{"formula": "diamond (C)", "case": "+1.5% biaxial strain in the (001) plane", "xc": "DFT (PBEsol)", "volume [Å³/atom]": 5.8, "experiment": "unstrained C (Fd-3m): volume = 5.67 Å³/atom (diffraction)"}
{"formula": "M'-YTaO4", "sg": "P2/c", "case": "+0.8% biaxial strain in the (001) plane", "xc": "DFT (PBE)", "volume [Å³/atom]": 12.7, "experiment": "unstrained YTaO4 (P2/c): volume = 12.22 Å³/atom (diffraction)"}
{"formula": "SnSi2Ge3", "sg": "#156", "case": "at 3 GPa", "xc": "DFT (PBE)", "volume [Å³/atom]": 23.5}
{"formula": "Sn3SiO8", "sg": "#148", "case": "+3% biaxial strain in the (10-10) plane", "xc": "rigid-ion Morse (force field)", "volume [Å³/atom]": 10.7}
{"formula": "HfZrO4", "sg": "#115", "xc": "DFT (r2SCAN)", "volume [Å³/atom]": 11.1}
{"formula": "CdSnTeSe", "sg": "P-6m2", "xc": "vdW-DF-C09", "volume [Å³/atom]": 35.6}
{"formula": "SnWO5", "sg": "#107", "case": "at 3 GPa", "xc": "CHGNet 0.3.0 (machine-learned potential)", "volume [Å³/atom]": 18.4}
{"formula": "Sn3STe2", "sg": "#164", "xc": "DFT (PBEsol)", "volume [Å³/atom]": 28.4}
{"formula": "CdZn2P2", "sg": "P-42m", "case": "at 5 GPa", "xc": "DFT (PBEsol)", "volume [Å³/atom]": 18.3}
{"formula": "In3GaSe3S", "sg": "#156", "case": "-1% biaxial strain in the (0001) plane", "xc": "rVV10", "volume [Å³/atom]": 28.3}
{"formula": "Cd2CuTi", "sg": "#123", "case": "at 16 GPa", "xc": "DFT (PBEsol)", "volume [Å³/atom]": 15.2}
{"formula": "Ta2NbN3", "sg": "#155", "xc": "SevenNet-l3i5 (machine-learned potential)", "volume [Å³/atom]": 11.0}